Simulation summary

evGW0@r2SCAN gives Ge4SeTe3 in Pm, monoclinic a calculated bandgap energy of 0.4 eV.
DFT-HSE06 predicts that Hf2Co2Cu in P4/mbm, tetragonal (remark: doubtful: it relaxed to a cell whose proportions differ from the given one's by over 8%) has a calculated bandgap energy of 0.0 eV.
DFT-r2SCAN predicts that Ga4Al2As3Sb3 in P3m1, trigonal (-3% biaxial strain in the (0001) plane) (remark: doubtful: the gap is so narrow that the bands may be crossed or inverted) has a calculated bandgap energy of 0.1 eV.
DFT (LDA) predicts that RbPbI3 in R-3c has a calculated bandgap energy of 1.7 eV.
HSE06+D3(BJ) predicts that Sn3TeS3Se2 in P3m1 (on the lattice of Pt3TeS3Se2) has a calculated bandgap energy of 0.0 eV.
DFT-HSE06 gives SrTeF6 in C2/m, monoclinic a calculated bandgap energy of 5.7 eV.
DFT-HSE06 gives FePSe in P21/c (+1.5% uniaxial strain along [001], other dimensions held) a calculated bandgap energy of 1.1 eV.
DFT-HSE06 gives Ni3Co2 in Cmmm (on the lattice of Rh3Co2) (remark: doubtful: the cell isn't fully relaxed) a calculated bandgap energy of 0.0 eV.
DD-r2SCANH predicts that wurtzite ZnTe (-1.6% biaxial strain in the (10-10) plane) has a calculated bandgap energy of 2.4 eV. In the lab, ZnTe (P63mc) shows a band gap of 2.3 eV (nanostructure, micro-photoluminescence of single nanowires at room temperature).
rMGGAC gives Sn3Sb2Se6 in P-31m, trigonal a calculated bandgap energy of 0.0 eV.
DFT-r2SCAN gives HfTi4N5 in Immm a calculated bandgap energy of 0.0 eV.
HSE06+D3(BJ) gives SeS in C2 a calculated bandgap energy of 2.5 eV.